DFT results

| crystal | space group | system | expt. | theory | remark | volume [Å³/atom] |
|---|---|---|---|---|---|---|
| ScRuCoIn | F-43m | - | - | DFT (PBEsol) | - | 15 |
| tetragonal Al2TeSe4 | No. 87 | P = 1 GPa | - | DFT (PBEsol) | - | 24 |
| hexagonal Si5C | No. 187 | - | - | DFT (PBEsol) | - | 16 |
| monoclinic Au2ScLuO6 | No. 10 | +3% isotropic strain within the (100) plane | - | mBEEF | - | 14 |
| monoclinic TaBiBa2O6 | - | uniaxial [001] strain of +2% | - | r2SCAN meta-GGA | - | 16 |
| monoclinic AlB2N3 | No. 8 | P = 16 GPa | - | rev-vdW-DF2 | - | 8 |
| tetragonal CuTiZr | No. 123 | - | - | EAM (force field) | doubtful: it relaxed to a cell whose proportions differ from the given one's by over 8% | 17 |
| TiTa3Nb4 | P4/mmm | - | - | HISS | - | 18 |
| Pt2B | Pnnm | - | - | HSE06 hybrid DFT | - | 13 |
| trigonal GaInTe | No. 156 | uniaxial [0001] strain of -1% | - | DFT (PBEsol) | - | 26 |
| tetragonal ScSr2O4 | No. 139 | - | - | DFT (PBEsol) | - | 15 |
| Zr3AgZn2 | P4/mmm | +1.6% biaxial strain in the (001) plane | - | DFT (PBEsol) | - | 18 |
| monoclinic CdPdMgBa | No. 8 | - | - | MACE-MPA-0 (machine-learned potential) | - | 29 |
| K2LiAlH6 | Fm-3m | +1.6% biaxial strain in the (001) plane | - | DFT (PBEsol) | - | 12 |
| tetragonal GaCd2NaS4 | No. 121 | - | - | DFT (PBEsol) | - | 24 |
| rhombohedral IrKS2 | No. 160 | uniaxial [0001] strain of -1.5% | - | MS0 | - | 20 |
| tetragonal GaCuPd2 | No. 123 | - | - | DFT-LDA | - | 13 |
| Fr2Cs3RbH6 | Cm | - | - | r2SCAN+SOC | - | 32 |
| orthorhombic NbLi3O4 | No. 44 | - | NbLi3O4 (C2/m): volume = 9.48 Å³/atom (300 K, diffraction) | r2SCAN meta-GGA | - | 19 |
| InGa4P3As2 | R3m | - | - | HSE06 hybrid DFT | - | 22 |
| triclinic H2SeCl | No. 1 | P = 8 GPa | - | DFT-LDA | - | 13 |
| monoclinic ordered Zr0.5Ti0.5Zn5 | No. 12 | - | - | vdW-DF3-opt1 | - | 15 |
| Mo4Se5Te3 | P3m1 | - | - | optB88-vdW | - | 23 |
| rhombohedral In2YNaBr6 | No. 146 | - | - | HISS | - | 35 |
| tetragonal Al2CuAgSe4 | No. 121 | - | - | AM05+U | - | 23 |
| LiNbO3-type ZnSnO3 | R3c | - | - | DFT-LDA | - | 11 |
| tetragonal ordered Ta1.5Nb1.5Ru | No. 107 | - | - | r2SCAN meta-GGA | - | 17 |
| cubic PbPd2Mn | No. 225 | - | - | DFT-LDA | - | 16 |
| trigonal Zn5MgSe4Te2 | No. 156 | - | - | DFT (PBEsol) | - | 25 |
| orthorhombic ordered Ba0.5Sr0.5In2S2Se2 | No. 21 | P = 4 GPa | - | HSE06 hybrid DFT | - | 26 |
| orthorhombic ordered GaP0.25As0.25Sb0.5 | No. 25 | - | - | DFT-LDA | - | 24 |
| wurtzite MgSe | P63mc | - | - | DFT (PBEsol) | - | 26 |